First-principles data

With r²SCAN, we obtain for CaY5N6 in C2/m an enthalpy of formation of -1.72 eV atom⁻¹.

Calculations on trigonal Cr₃TeI₆Cl in P3m1 with r²SCAN+U+rVV10 yield an enthalpy of formation of -0.61 eV atom⁻¹.

With r²SCAN+rVV10, we obtain for TlAcSeS in R3m an enthalpy of formation of -1.68 eV atom⁻¹.

With r²SCAN+rVV10, we obtain for orthorhombic Rb₂Pa₂S₅ in Cmce an enthalpy of formation of -1.84 eV atom⁻¹.

With r²SCAN, we obtain for tetragonal Mn₅B₂As in I4/mcm an enthalpy of formation of -0.29 eV atom⁻¹.

With r²SCAN, we obtain for trigonal Ni₂Ir in P-3m1 an enthalpy of formation of 0.05 eV atom⁻¹.

With r²SCAN, we obtain for monoclinic Ti₃CoZn in P2₁/m an enthalpy of formation of -0.14 eV atom⁻¹.

With r²SCAN+rVV10, we obtain for triclinic C₂₂H₃₂CoN₂O₁₀ in P1 an enthalpy of formation of -0.40 eV atom⁻¹.

Calculations on monoclinic Li₂CeNpSe₄ in P2/m with r²SCAN yield an enthalpy of formation of -1.84 eV atom⁻¹.

With r²SCAN, we obtain for orthorhombic Ni₄GeSb in Cmcm an enthalpy of formation of -0.16 eV atom⁻¹.

Calculations on orthorhombic CaMn₅P₃ in Cmcm with r²SCAN yield an enthalpy of formation of -0.64 eV atom⁻¹.

With r²SCAN+rVV10, we obtain for triclinic C₂₆H₁₀N₄S₄ in P-1 an enthalpy of formation of 0.20 eV atom⁻¹.

Calculations on tetragonal magnesium telluride in I4/m with r²SCAN+rVV10 yield an enthalpy of formation of -0.92 eV atom⁻¹. In experiments on MgTe (P63mc), the formation enthalpy is -208 kJ/mol (powder, tabulated experimental enthalpy).

With r²SCAN, we obtain for monoclinic Sr₂ZnGe₂ in C2/m an enthalpy of formation of -0.60 eV atom⁻¹.

With r²SCAN, we obtain for monoclinic Cr₃FeRh₆ in P2₁/m an enthalpy of formation of -0.13 eV atom⁻¹.

With r²SCAN, we obtain for monoclinic CaPt₂SnSb in P2₁/m an enthalpy of formation of -0.81 eV atom⁻¹.

With r²SCAN, we obtain for La3IrAu in P-1 an enthalpy of formation of -0.72 eV atom⁻¹.

Calculations on cubic Ni₂₄Pt₅ in I-43m with r²SCAN yield an enthalpy of formation of 0.01 eV atom⁻¹.

With r²SCAN, we obtain for tetragonal CoRhGa₂ in P4/mmm an enthalpy of formation of -0.45 eV atom⁻¹.

Calculations on monoclinic RbCoVF₆ in C2/c with r²SCAN+U yield an enthalpy of formation of -2.92 eV atom⁻¹.

With r²SCAN+rVV10, we obtain for In2Se3 in C2/m an enthalpy of formation of -0.65 eV atom⁻¹. Experimentally, In2Se3 (phase not stated) has a formation enthalpy of -82 kcal/mol, or -0.711 eV/atom (298 K).

Calculations on monoclinic Tl₃Cr₂ZrSe₆ in C2/m with r²SCAN+rVV10 yield an enthalpy of formation of -0.87 eV atom⁻¹.

Calculations on monoclinic Ba₂Cu₂PtO₆ in Cm with r²SCAN+U yield an enthalpy of formation of -1.57 eV atom⁻¹.

With r²SCAN, we obtain for hexagonal Cs₃Rh₂H₉ in P6₃/mmc an enthalpy of formation of -0.35 eV atom⁻¹.

Calculations on orthorhombic Y₂FeB₆ in Pbam with r²SCAN yield an enthalpy of formation of -0.60 eV atom⁻¹.

Calculations on monoclinic HgH₂F₃ in P2₁/m with r²SCAN+rVV10 yield an enthalpy of formation of -1.54 eV atom⁻¹.

Calculations on YHf2Rh2 in I4/mmm with r²SCAN yield an enthalpy of formation of -0.70 eV atom⁻¹.

With r²SCAN, we obtain for rhombohedral Mg₂InOsO₆ in R3 an enthalpy of formation of -2.03 eV atom⁻¹.

Calculations on RaInP in Pnma with r²SCAN+rVV10 yield an enthalpy of formation of -0.86 eV atom⁻¹.

With r²SCAN, we obtain for tetragonal ordered Hf₀.₅Ti₀.₅Zn in P4/mmm an enthalpy of formation of -0.22 eV atom⁻¹.

With r²SCAN, we obtain for orthorhombic CuScOSe in P222₁ an enthalpy of formation of -1.93 eV atom⁻¹.

With r²SCAN, we obtain for tetragonal YPt₂Ge₂ in P4/nmm an enthalpy of formation of -0.93 eV atom⁻¹.